DFT results

scheelite-type potassium pertechnetate [#88], pressurized to 3 GPa
functional: PBE
cell volume per atom: 16.3 Å^3/atom
experiment: KTcO4 (I41/a) at ambient pressure: volume = 16.99 Å³/atom (diffraction)

WVC2 [Pmm2]
functional: PET-OMat-S (machine-learned potential)
cell volume per atom: 9.9 Å^3/atom

ordered Ga₁.₅Al₀.₅O₃ [#146], +2.4% axial strain in the [1-100] direction
functional: PBEsol
strain energy: 4.737 meV per atom
applied uniaxial stress (σ > 0 for tension): 6.814 GPa

CdMg₂O₆Zn₃ [#8], +1% isotropic strain within the (001) plane
functional: PBEsol
remark: doubtful
harmonic average of the effective mass of holes over crystal directions: 0.646 mₑ

MoN₂Zr [#123], constrained to the HfZrN₂ lattice
functional: vdW-DF-C09
theoretical band-gap energy: 0.00 eV

AuAg3 [Pmmn], -2.4% uniaxial strain along [010]
functional: PBEsol
cell parameter a: 2.853 angstrom
cell length b: 9.205 angstrom
c-axis length: 5.054 angstrom
calculated density: 13.03 g/cm³
average distance from each atom to its closest neighbor: 2.833 angstrom
d_min(Ag–first shell): 2.831 angstrom

MoO₉Re₂ [#123], +2.4% isotropic strain within the (001) plane
functional: PET-MAD-S 1.6 (machine-learned potential)
strain energy: 28.42 meV per atom
average in-plane stress (tensile positive): 13.51 GPa

CGe₃ [#156], +0.8% isotropic strain within the (0001) plane
functional: PBE
cell volume per atom: 17.9 Å^3/atom

GeO₆Si₂ [#21], -2% axial strain in the [001] direction
functional: PET-OMat-S (machine-learned potential)
strain energy: 1.432 meV per atom
applied uniaxial stress (σ > 0 for tension): -1.515 GPa

ordered MoS₁.₅Te₀.₅ [#44], +0.8% axial strain in the [100] direction
functional: PBE+D3(BJ)
harmonic average of the effective mass of holes over crystal directions: 2.731 mₑ
strain energy: 0.629 meV per atom
applied uniaxial stress (σ > 0 for tension): 1.448 GPa

AlC₂Ta [#186]
functional: PET-OMat-S (machine-learned potential)
formation energy per atom: -0.03 eV atom⁻¹

HgNiSi₄ [#123], pressurized to 6 GPa
functional: SCAN
electronic density of states near the Fermi level (within about 0.2 eV): 0.402 states/eV per atom

cubic perovskite sodium niobate
functional: CHGNet 0.3.0 (machine-learned potential)
cell volume per atom: 12.9 Å^3/atom
experiment: volume = 12.24 Å³/atom (diffraction)

ZnSnO3 [R32]
functional: SevenNet-0 (machine-learned potential)
bulk modulus B0: 153 GPa

ordered Hf₀.₇₅Zr₀.₂₅O₂ [#25], -1.6% isotropic strain within the (100) plane
functional: PBE
effective mass of electrons: 0.82 mₑ

CGeSn₂ [#160], +1% axial strain in the [1-100] direction
functional: MACE-MPA-0 (machine-learned potential)
cell volume per atom: 22.3 Å^3/atom

rhombohedral molybdenum disulphide, -1% axial strain in the [0001] direction
functional: GFN1-xTB (tight binding)
remark: doubtful: it relaxed to a cell whose proportions differ from the given one's by over 8%
theoretical band-gap energy: 1.03 eV

ordered Sn₀.₅Ge₀.₅S₂ [#113]
functional: PBEsol
formation energy per atom: -0.16 eV atom⁻¹

C₂HfSi [#186]
functional: PBE
effective mass of electrons: 0.53 mₑ

ordered In₀.₂₅Ga₀.₇₅Te₀.₂₅Se₀.₇₅ [#156]
functional: PBEsol+D3(BJ)
remark: doubtful: it includes the strain energy of another functional's geometry
formation energy per atom: -0.40 eV atom⁻¹

CaO₂Zn [#115]
functional: rigid-ion Morse (force field)
remark: without LO-TO splitting
maximum zone-center phonon frequency (no LO-TO splitting): 585 cm-1

Al₄As₃B₄P₅ [#156]
functional: MACE-MPA-0 (machine-learned potential)
elastic constant C44: 36.08 GPa
VRH Poisson's ratio: 0.318
empirical-model Hv: 6.024 GPa
polycrystalline longitudinal sound velocity: 6.777 km/s
transverse sound velocity vt of the polycrystalline aggregate: 3.501 km/s
ΘD (elastic): 454.5 K

ordered Mg₀.₅Hg₀.₅Se [#156]
functional: vdW-DF2
elastic constant C33: 67.25 GPa
elastic constant C44: 10.10 GPa

Na2TiCl6 [Fm-3m]
functional: PBE
cell volume per atom: 25.4 Å^3/atom

SnO, sheet
functional: LDA
valence band maximum below the vacuum level: 5.77 eV

ilmenite-type MnSnO3 [R-3], -1.5% biaxial strain in the (0001) plane
functional: PBEsol
net magnetization: 0.00 μB/atom

SrPbTa2O6 [Fm-3m]
functional: PBE
formation energy per atom: -2.43 eV atom⁻¹

AgO₄Y₂ [#139]
functional: MACE-MPA-0 (machine-learned potential)
cell volume per atom: 13.7 Å^3/atom

Nb2NAsO [P2/m]
functional: WC
theoretical band-gap energy: 0.00 eV

ordered PbHf₀.₅Ti₀.₅O₃ [#25]
functional: MACE-MPA-0 (machine-learned potential)
lowest zone-centre optic mode frequency (negative when imaginary): -48.29 cm-1

Re2Se3S, sheet, +1.5% biaxial strain in its plane
functional: PBEsol
remark: doubtful
electron affinity: 4.06 eV

CSi₃ [#156], +2.4% axial strain in the [0001] direction
functional: PET-OMAD-S (machine-learned potential)
cell volume per atom: 14.6 Å^3/atom